First-principles data

1. MgCoO3 (R-3, rhombohedral), (10-11) slab, t_film = 8.1 Å: HISS ionization potential 7.00 eV
2. SrLa4Ag5, (110) film, about 8 Å thick, with Au for the outermost Ag: BEEF-vdW density of states within about 0.2 eV of the Fermi level 1.038 states/eV per atom
3. Hf5TiN5 (C2/m), neutral N vacancy (site 1 of 3), 33-atom cell: HSE12s density of states within about 0.4 eV of the Fermi level 0.355 states/eV per atom
4. Mo2ReS4Se2 (Cm, monoclinic), atomically thin sheet, number of layers: 1: r2SCAN+D3(BJ) density of states within about 0.2 eV of the Fermi level 0.503 states/eV per atom
5. TaMo5 (P-3m1, trigonal), (11-20) slab, t_film = 4.5 Å: HSE06 density of states within about 0.2 eV of the Fermi level 0.881 states/eV per atom
6. ordered Ga0.2Al0.8As0.2Sb0.8 (R3m, rhombohedral), (11-20) slab, t_film = 6.4 Å: HSE06 computed band gap 0.64 eV
7. Cu2ZnSiSe2Te2 (Fmm2): HSEsol volume 23.3 Å³ per atom
8. wurtzite-derived MgGeN2, Mn substitutional on Ge, substitution level 1/8: HSE06 (remark: doubtful) computed widest gap near the Fermi level 1.857 eV [measured: MgGeN2 (Pna21): band gap 4.28 eV (film, optical transmittance)]
9. MgLaPd2Al (P4/nmm, tetragonal): PBEsol bulk modulus 83 GPa
10. Rb2TcCl6 (Fm-3m, cubic), neutral vacancy on the Rb sublattice, vs. pure elements, 36 atoms/cell: r2SCAN defect formation energy 4.39 eV
11. NbV2B6 (R-3m, rhombohedral): PBEsol volume 8.2 Å³ per atom
12. Sc5Si6 (P2/m, monoclinic), Zr substitutional on Sc (site 2 of 3), substitution level 1/20: r2SCAN lattice constant a 3.704 Å, lattice constant b 3.937 Å, lattice constant c 13.51 Å, mean distance from the doped site to its 7 nearest neighbours 2.764 Å, change in volume per atom -0.121 %
13. La3Al2Tl2Sn2 (Cm, monoclinic): r2SCAN density of states within about 0.4 eV of the Fermi level 0.350 states/eV per atom, energy of mixing from La3Tl4Sn2 and La3Al4Sn2 in the C2/m structure 41.11 meV/atom
14. ordered InTe0.25Se0.375S0.375 (Cm, monoclinic): MS1 mean electron mass 0.13 electron masses
15. TaSnS3Se (P3m1, trigonal), neutral vacancy on the S sublattice (site 2 of 3), vs. pure elements, 24 atoms/cell: HSE06+D3(BJ) (remark: doubtful: it includes the strain energy of another functional's geometry) defect formation energy 2.25 eV
16. Pb2SSe (Cm), neutral Pb vacancy (site 2 of 6), 36-atom cell: r2SCAN mean outward shift of the defect site's first shell of neighbours 0.129 Å, largest shift of a host atom 0.184 Å
17. VPt3, (001) slab, ~9 Å slab cut parallel to the {0001} planes of the hexagonal parent structure: PBEsol work function 5.35 eV
18. PtSeTe (P-3m1), sheet, 1 layer: LDA (remark: doubtful: it includes the strain energy of another functional's geometry) energy of formation -0.30 eV per atom
19. Mg2Zn3S4Te (R3m): r2SCAN hole mass (harmonic mean over directions) 0.425 m_e
20. Hf3Zr2S8Te2 (Cm), sheet, 1 layer: HSE06+D3 cleavage energy 0.22 J/m²
21. ZrSi2 (C2/c), Ga substituting for Si (next to 2 Si and 6 Zr), 1 in 20: r2SCAN lattice constant a 3.697 Å, lattice constant b 14.88 Å, lattice constant c 3.671 Å, mean distance from the doped site to its 8 nearest neighbours 2.746 Å, change in volume per atom 0.449 %
22. CoPt5 (P4/mmm, tetragonal): PBEsol volume 14.4 Å³ per atom
23. YZn3 (Pnma), (001) surface, 9.9 Å film: BEEF-vdW (remark: doubtful: it includes the strain energy of another functional's geometry) surface energy 1.21 J/m²
24. VIr5 (Cmmm, orthorhombic), (1 0 0) slab, t_film = 7.6 Å: HSE12+SOC (remark: doubtful: it includes the strain energy of another functional's geometry) surface energy 3.61 J/m²